First-principles data

Ta$_{2}$NbMoS$_{8}$ (Pmm2, no. 25) by r2SCAN+rVV10 => ΔH$_{f}$ -1.15 eV per atom
Na$_{4}$BiSc$_{3}$S$_{8}$ (R$\bar{3}$m, no. 166) by r2SCAN => ΔH$_{f}$ -1.72 eV per atom
CaZn$_{3}$Ga$_{2}$ (C2/m, no. 12) by r2SCAN => ΔH$_{f}$ -0.29 eV per atom
CsCl-type SrTe (Pm-3m) by r2SCAN+rVV10 => ΔH$_{f}$ -1.79 eV per atom
Sr$_{4}$Pb$_{3}$SnTe$_{8}$ (R$\bar{3}$m, no. 166) by r2SCAN+rVV10 => ΔH$_{f}$ -1.20 eV per atom
MgCoRh$_{2}$N (P4/mmm, no. 123) by r2SCAN => ΔH$_{f}$ -0.17 eV per atom
SrLaPd4Sn2 (P-6m2) by r2SCAN => ΔH$_{f}$ -0.80 eV per atom
CsK$_{2}$AlF$_{6}$ (P2$_{1}$/c, no. 14) by r2SCAN => ΔH$_{f}$ -3.40 eV per atom
NaEu$_{2}$AlP$_{3}$ (C2/m, no. 12) by r2SCAN => ΔH$_{f}$ -1.10 eV per atom
C$_{12}$H$_{8}$INO$_{2}$ (Fdd2, no. 43) by r2SCAN+rVV10 => ΔH$_{f}$ 0.00 eV per atom
Rb$_{2}$CaCd$_{2}$S$_{4}$ (C2/m, no. 12) by r2SCAN+rVV10 => ΔH$_{f}$ -1.39 eV per atom
RuGa$_{2}$ (Fddd, no. 70) by r2SCAN => ΔH$_{f}$ -0.44 eV per atom [measured: formation enthalpy = -123 kJ/mol (give or take 0.017, by direct synthesis calorimetry)]
Rb$_{3}$AgNp$_{2}$O$_{9}$ (P$\bar{3}$m1, no. 164) by r2SCAN => ΔH$_{f}$ -2.26 eV per atom
Mg3Rh2Cu (Cmmm) by r2SCAN => ΔH$_{f}$ -0.40 eV per atom
SrThS$_{3}$ (Pnma, no. 62) by r2SCAN+rVV10 => ΔH$_{f}$ -2.38 eV per atom
CaPd$_{4}$Al$_{6}$ (P$\bar{6}$m2, no. 187) by r2SCAN => ΔH$_{f}$ -0.75 eV per atom
Na$_{2}$MgNiF$_{6}$ (P2$_{1}$/c, no. 14) by r2SCAN+U => ΔH$_{f}$ -3.06 eV per atom
MnPdPtIn (I$\bar{4}$m2, no. 119) by r2SCAN => ΔH$_{f}$ -0.61 eV per atom
Sc$_{3}$TiCo$_{4}$ (P4/mmm, no. 123) by r2SCAN => ΔH$_{f}$ -0.33 eV per atom
LaAu$_{8}$Al$_{4}$ (I4/mmm, no. 139) by r2SCAN => ΔH$_{f}$ -0.51 eV per atom
MgZr$_{2}$Ga$_{2}$ (P4/mbm, no. 127) by r2SCAN => ΔH$_{f}$ -0.57 eV per atom
Ag6Zn6Bi (Immm) by r2SCAN => ΔH$_{f}$ -0.01 eV per atom
Sr2Zn3Ga5 (Ibam) by r2SCAN => ΔH$_{f}$ -0.43 eV per atom
Mg3PdPt (Cmcm) by r2SCAN => ΔH$_{f}$ -0.69 eV per atom
Ag$_{8}$InGa$_{4}$ (C2/m, no. 12) by r2SCAN => ΔH$_{f}$ 0.03 eV per atom
FrNbO$_{3}$ (P$\bar{1}$, no. 2) by r2SCAN => ΔH$_{f}$ -2.69 eV per atom
SrRuPdGe$_{2}$ (I$\bar{4}$m2, no. 119) by r2SCAN => ΔH$_{f}$ -0.65 eV per atom
RbKNa2Br4 (P2/m) by r2SCAN+rVV10 => ΔH$_{f}$ -1.87 eV per atom
Sn$_{2}$SbSe$_{3}$ (Immm, no. 71) by r2SCAN+rVV10 => ΔH$_{f}$ -0.27 eV per atom
La$_{3}$IrS$_{2}$ (I4/mmm, no. 139) by r2SCAN+rVV10 => ΔH$_{f}$ -1.86 eV per atom
La$_{2}$PdAu$_{3}$Si$_{4}$ (P$\bar{4}$m2, no. 115) by r2SCAN => ΔH$_{f}$ -0.73 eV per atom
Mn$_{3}$Ga$_{4}$ (C2/m, no. 12) by r2SCAN => ΔH$_{f}$ -0.15 eV per atom